DFT results

formula & space group & system & functional & remark & result & observed \\
\hline
β-tritin tetranitride & - & (0001)-oriented surface, film thickness 8.7 Å & PBEsol+D3 & - & work function 5.6 eV & - \\
Ru2Ir & - & (0001) film, ~13 Å thick ({111} of the parent cubic lattice), outermost Ru replaced by Co & RPBE & - & density of states within about 0.2 eV of the Fermi level 1.261 states/eV per atom; spin polarisation near the Fermi level -34.68 %; largest spin moment on one atom 1.804 μB & - \\
trigonal YScInN3 & P3m1 & - & PBEsol & - & lattice constant a 3.322 Å; lattice constant c 15.87 Å & - \\
cubic Na6O2BrCl & Fm-3m & - & PBEsol & doubtful: the cell and its end members may not have kept one structure & energy of mixing from Na3OCl and Na3OBr in the Pm-3m structure 0.988 meV/atom & - \\
Cr3Si-type Nb3Rh & - & neutral rhodium-on-niobium antisite defect, 32-atom simulation cell & PBE & - & density of states within about 0.4 eV of the Fermi level 0.953 states/eV per atom & - \\
gallium(III) antimonide & - & (110)-oriented surface, film thickness 13.2 Å & HSE06 & - & calculated band gap 1.0 eV & bulk GaSb (zinc-blende, F-43m): band gap 0.68 eV (direct) \\
LiSbTe2 & P-3m1 & (11-20) surface, 6.4 Å film & PBE & doubtful: the gap is so narrow that the bands may be crossed or inverted & calculated band gap 0.1 eV & - \\
BeOs2Si & - & (110) film, ≈8-Å-thick layer, indices in the ordered crystal's lattice basis & PBE & - & density of states within about 0.2 eV of the Fermi level 0.717 states/eV per atom & - \\
wurtzite-derived zinc silicon nitride & - & (100)-oriented surface, film thickness 7.9 Å & RPBE & - & calculated smallest direct gap 2.025 eV & - \\
Pt2Al3 & P-3m1 & Ni substituting for Pt, 1 in 12 & PBEsol & - & substitution energy 1.1 eV & - \\
orthorhombic B3Sb2As & Imm2 & (100)-oriented surface, film thickness 3.6 Å & PBEsol & - & ionization potential 5.0 eV & - \\
MoCr3B4 & Amm2 & - & MACE-MPA-0 (machine-learned potential) & - & shear modulus (Hill average) 224.8 GPa; Young's modulus (Hill average) 545.2 GPa & - \\
indium monophosphide & - & (110)-oriented surface, film thickness 16.9 Å & r²SCAN & - & ionization potential 5.4 eV & ionisation energy 5.85 eV ((110) face, photoemission) \\
CuGaSSe & Cc & (010) surface, 7.7 Å film & SevenNet-0 (machine-learned potential) & - & surface energy 0.4 J/m² & - \\
zircon-type BNbO4 & - & (110)-oriented surface, film thickness 6.5 Å & LDA & - & calculated smallest direct gap 2.898 eV & - \\
wurtzite indium monoantimonide & P63mc & (10-10)-oriented surface, film thickness 15.9 Å & r²SCAN & - & electron affinity 4.0 eV & InSb (zincblende, F-43m): electron affinity 4.69 eV (300 K) \\
trigonal CoNiAs2 & P-3m1 & - & PBEsol & - & density of states within about 0.2 eV of the Fermi level 0.696 states/eV per atom; mean Fermi velocity 4.414 10⁵ m/s & - \\
Ta2AgAl5 & P4/mmm & - & r²SCAN & - & lattice constant a 3.891 Å; lattice constant c 8.583 Å & - \\
cubic KNaSe & F-43m & phosphorus replacing selenium, 1 in every 8 substituted & revPBE+D3(BJ) & - & calculated widest gap near the Fermi level 1.432 eV; calculated gap between filled and empty levels 0.000 eV & - \\
hexagonal WMoN2 & P63/mmc & oxygen replacing nitrogen, dopant: O, 25% & PBEsol & - & lattice constant a 2.831 Å; lattice constant c 13.05 Å; mean distance from the doped site to its 6 nearest neighbours 2.400 Å; change in volume per atom 13.92 % & - \\
trigonal MoSiC2 & P3m1 & - & r²SCAN & - & formation energy 0.2 eV per atom & - \\
cubic KCd13 & Fm-3c & - & r²SCAN & doubtful: the k-mesh, or the interpolation on it, may be too coarse & density of states within about 0.4 eV of the Fermi level 0.206 states/eV per atom & - \\
SiGe & P1 & - & r²SCAN & - & formation energy 0.2 eV per atom & - \\
monoclinic Cr2AlAs & P21 & - & SevenNet-l3i5 (machine-learned potential) & - & formation energy -0.1 eV per atom & - \\
PtBi2 & I4/mmm & (100) surface, 10.2 Å film & PBEsol & - & density of states within about 0.2 eV of the Fermi level 0.270 states/eV per atom & - \\
rhombohedral GaInO3 & R32 & - & PBEsol & - & formation energy -1.7 eV per atom & - \\
BiSbSTe2 & - & P substituting for Te (next to 2 Bi and 1 Sb) in a sheet, 25% P & AM05 & doubtful & work function 5.0 eV & - \\
AlB2N3 & - & sheet & PET-MAD-S 1.6 (machine-learned potential) & - & formation energy -1.2 eV per atom & - \\
tetragonal Pb3STe2 & I4/mmm & (100)-oriented surface, film thickness 11.1 Å & r²SCAN & doubtful: it includes the strain energy of another functional's geometry & surface energy 0.3 J/m² & - \\
LaYAl6 & P-6m2 & neutral Al interstitial, 48-atom cell, from the pure elements & RPBE & doubtful: it includes the strain energy of another functional's geometry & formation energy 2.5 eV & - \\
AlInGa4As6 & Cm & (010) surface, 18.2 Å film & HSE06@PBE & - & ionization potential 5.3 eV & - \\
monoclinic Cd2SbPS6 & Cm & - & PET-MAD-S 1.6+D3(BJ) (machine-learned potential) & - & lowest optical phonon at the zone centre (negative if imaginary) 39.10 cm⁻¹ & - \\